Calculated properties

| formula | space group | method | result | measured |
|---|---|---|---|---|
| LiAsO3 | Fddd | r²SCANh | mean atomic volume 9.4 A^3/atom | LiAsO3 (R-3): volume = 9.48 Å³/atom (diffraction) |
| xenotime-type LaO4P | - | G0W0 with the Bethe-Salpeter equation (from r²SCAN) | calculated G0W0+BSE optical gap 7.76 eV; energy of the lowest-lying direct excitonic state at the G₀W₀+BSE level 7.76 eV; calculated electron–hole binding energy counted in the optical gap E_opt 0.78 eV | LaO4P (P21/c): optical gap = 8.0 eV (host exciton creation energy near 10 K) |
| Sc3Ti2GeSi2 | Cmcm | DFT-PBE | formation energy from the elements -0.68 eV atom⁻¹ | - |
| Cl2MgS2Ti | P-3m1, no. 164 | r²SCAN+rVV10 | mass density 2.77 g/cm³; energy relative to the most stable decomposition products 21 meV per atom; cohesive energy of the solid 4.44 eV atom⁻¹ | - |
| Pt7Rb2Yb2 | R-3m, no. 166 | DFT (r2SCAN) | mass density 12.54 g/cm³; cohesive energy of the solid 4.82 eV atom⁻¹; DOS at the Fermi level 1.29 per eV per atom | - |
| F3Mn | R-3c, no. 167 | DFT (r2SCAN) | magnetization M 1.00 μ_B/atom | - |
| FeNi3Zr2 | R-3m, no. 166 | DFT (r2SCAN) | formation energy from the elements -0.30 eV atom⁻¹ | - |
| CeYAs | I4/mmm | DFT (r2SCAN) | formation energy from the elements -1.19 eV atom⁻¹ | - |